Calculated properties

| crystal | space group | case | observed | functional | remark | result |
|---|---|---|---|---|---|---|
| BaSiF6 | P2/m | - | - | DFT (PBE) | - | average electron effective mass 0.58 m_e |
| zirconium molybdate | P-3m1 | (0001) plane strained biaxially by +1.5% | - | HSE06@PBE | - | theoretical VBM–CBM gap 4.89 eV |
| calcium chloride | - | sheet, uniaxially strained in-plane by +3%, normal to a shortest lattice vector | - | DFT-LDA | doubtful | average electron effective mass 0.96 m_e |
| In3GaSe3S | - | sheet, +1.5% biaxial strain in its plane | - | DFT-LDA | - | ionization potential 5.94 eV |
| ordered Na0.75Li0.25AlO2 | C2 | - | - | DFT (r2SCAN) | - | theoretical VBM–CBM gap 4.56 eV |
| hexagonal diamond silicon | P63/mmc | - | Si (Fd-3m): volume 20.02 Å³/atom (diffraction) | SCC-DFTB (tight binding) | - | volume per atom 20.4 Å³/atom |
| GeSi7 | Cm | at 2 GPa | - | Tersoff (force field) | - | softest optical mode frequency at q = 0 (negative if unstable) 142.5 cm-1 |
| BaTiO3 | I4/m | +2% biaxial strain in the (001) plane | - | DFT (r2SCAN) | doubtful | hole effective mass mh* harmonically averaged over directions 2.513 m_e |
| HgCd2STe2 | P3m1 | - | - | DFT (PBE) | - | D_calc 5.997 g/cm3; mean nearest-neighbour distance 2.721 Å; a 4.532 Å; c 11.10 Å; mean first-shell distance ⟨R⟩ for the Cd site 2.706 Å |
| DyGd2Au2Ga9 | C2/m | - | - | PBE+U | - | ΔEf -0.53 eV per atom |
| LaAu3Al7 | R-3c | - | - | DFT (PBE) | - | D_calc 7.368 g/cm3; mean nearest-neighbour distance 2.676 Å; a 8.198 Å; c 21.34 Å; mean distance between the lanthanum site and the 18 closest atoms 3.360 Å |
| NbNiSi4 | F222 | at 8 GPa | - | DFT-LDA | - | theoretical VBM–CBM gap 0.00 eV |
| cadmium sulfide | Fm-3m | in the MnS lattice | unstrained CdS (P63mc): Young's modulus 45 GPa; unstrained CdS (hexagonal, P63mc): shear modulus 15 GPa (293 K, polycrystal average from single-crystal data), Poisson's ratio 0.38 (293 K, polycrystal average from single-crystal data) | DFT (PBEsol) | - | shear modulus (VRH average) 63.64 GPa; aggregate Young's modulus Y (VRH) 175.9 GPa; elastic stiffness coefficient c11 471.3 GPa; elastic stiffness coefficient c12 138.0 GPa; elastic stiffness coefficient c44 28.95 GPa; Poisson's ratio (Voigt–Reuss–Hill average) 0.382 |
| 3R-MoSSe | R3m | - | MoSSe (P3m1): band gap 1.96 eV (film, 1 layer, 13 K, scanning tunnelling spectroscopy) | GW (G0W0@PBEsol) | - | theoretical VBM–CBM gap 0.96 eV |
| AuBiH4 | Cmmm | - | - | r²SCAN+D3(BJ) | - | N(E) within ~0.2 eV of EF 0.217 states/eV per atom |
| CoIrNi2Si4 | Pm | - | - | SevenNet-l3i5 (machine-learned potential) | - | shear modulus (VRH average) 44.74 GPa; aggregate Young's modulus Y (VRH) 124.0 GPa; Poisson's ratio (Voigt–Reuss–Hill average) 0.386; polycrystalline longitudinal sound velocity 5.548 km/s; polycrystalline transverse sound velocity 2.390 km/s; elastic Debye temperature θD 344.2 K |
| HgPbSTe | R3m | - | - | DFT (PBEsol) | - | a 4.795 Å; c 18.70 Å; D_calc 7.589 g/cm3; mean nearest-neighbour distance 2.723 Å |
| BiSbTe3 | - | sheet, +1% biaxial strain in its plane | - | DFT (PBEsol) | - | mean nearest-neighbour distance 3.048 Å; vertical height h between the lowest and highest atoms 7.354 Å; d_min(Bi–first shell) 3.044 Å; maximum distance from Bi to its first-shell neighbors 3.230 Å |
| δ′-dititanium nitride | I41/amd | - | volume 12.58 Å³/atom (diffraction) | DFT (PBE) | - | volume per atom 12.8 Å³/atom |
| Cd2HgS3 | P3m1 | +2% biaxial strain in the (0001) plane, other dimensions held | - | Stillinger-Weber (force field) | - | softest optical mode frequency at q = 0 (negative if unstable) 59.80 cm-1 |
| rutile nickel fluoride | - | - | density 4.7 g/cm³ (298 K), a = 4.65, c = 3.08 Å (rutile) | DFT (PBEsol) | - | D_calc 4.907 g/cm3; mean nearest-neighbour distance 1.985 Å; a 4.637 Å; c 3.044 Å; mean distance between the nickel site and the 6 closest atoms 1.993 Å |
| half-Heusler YNiBi | F-43m | - | - | BLYP | - | softest optical mode frequency at q = 0 (negative if unstable) 135.6 cm-1 |
| Ru5Pt | Pmmn | (001) plane strained biaxially by -0.75% | - | DFT (r2SCAN) | - | volume per atom 13.7 Å³/atom |
| L12 Ag3In | - | (110) plane strained biaxially by +1.5% | unstrained Ag3In (Pm-3m): volume 17.79 Å³/atom (diffraction) | revPBE+D3(BJ) | - | volume per atom 17.8 Å³/atom |